TiZrO4 (Cmmm)
functional: PBE+U
cell volume per atom: 12.0 Å3/atom

Ag3Na2Cl5 (C2/m, No. 12), -1% biaxial strain in the (100) plane
functional: PBEsol
cell volume per atom: 20.7 Å3/atom

MoNbN2 (P-3m1, No. 164), P-3m1 order with 25% unlike pairs
functional: PET-OMAD-S (machine-learned potential)
cell volume per atom: 10.2 Å3/atom

SnZrS2Se2 (Cm, No. 8)
functional: r2SCAN+D3(BJ)
cell volume per atom: 24.7 Å3/atom

SnSi7C4Ge4 (P3m1, No. 156), at 5 GPa
functional: PBEsol
remark: doubtful: the cells may differ in a second way, such as a distortion that only some of them made, so their differences needn't come from the stated change
cell volume per atom: 14.4 Å3/atom

orthorhombic palladium disulfide
functional: rev-vdW-DF2
cell volume per atom: 19.0 Å3/atom
lab value: volume = 18.99 Å³/atom (diffraction)

CSi2 (P-3m1, No. 164)
functional: PBE
cell volume per atom: 13.3 Å3/atom

HgCdSSe (R3m, No. 160), -4.5% biaxial strain in the (0001) plane
functional: vdW-DF-cx
cell volume per atom: 25.5 Å3/atom